DFT results

## CrNiAs [P6̄2m, #189]
LDA results
cell length a: 5.865 Å
unit-cell parameter c: 3.605 Å
density ρ: 8.610 g/cm³
⟨d_NN⟩: 2.311 Å
minimum first-shell coordination distance d_min of Cr: 2.430 Å
maximum first-shell bond length around chromium: 3.059 Å
experimental value: a = 6.102, c = 3.654 Å (diffraction)

## Si₂CGe [P3m1, #156], (0001) biaxial strain, ε = +1.5%
RPBE results
DOS within ~0.4 eV of E_F: 0.155 states/eV per atom

## NbTa₃ [Cmmm, #65]
GGA-PBEsol results
calculated bandgap energy: 0.0 eV

## CuPt-ordered In2PAs [R3m], -2% biaxial strain in the (0001) plane
GFN1-xTB (tight binding) results
min. optical phonon freq. at Γ (imag. as negative): 24.96 cm-1